Calculated properties

formula & space group & system & functional & result & experimental value \\
\hline
YAB (YAB) & - & - & r2SCAN+rVV10 & a 9.276 Å; c-axis length 7.194 Å & a = 9.295, c = 7.243 Å (huntite type, single crystal, X-ray diffraction) \\
AlB2-type tantalum diboride & P6/mmm & - & MS2 & K$_0$ 320 GPa & bulk modulus 336.3 GPa (AlB2-type hexagonal, powder, equation of state from high-pressure X-ray diffraction) \\
ScCu$_2$ & I4/mmm & - & vdW-DF-cx & atomic volume 14.7 Å³/atom & - \\
alpha-KNO3 & Pnma & - & BLYP & ion-clamped dielectric constant 2.02 & - \\
smithsonite (ZnCO3) & R-3c & - & BEEF-vdW, with its ensemble's spread & formation energy -1.41 eV/atom & formation enthalpy -1.6848 eV/atom (298.15 K) \\
RbPb$_2$Br$_5$ & I4/mcm & - & LAK & atomic volume 34.1 Å³/atom & volume 32.05 Å³/atom (diffraction) \\
ferroelectric strontium bismuth niobate & - & on the r2SCAN structure & QSGW with the vertex & theoretical bandgap energy 4.56 eV & band gap 3.43 eV (powder, UV-visible absorption edge) \\
Eu3S4 & I-43d & - & PBE0 & atomic volume 22.4 Å³/atom & volume 22.14 Å³/atom (diffraction) \\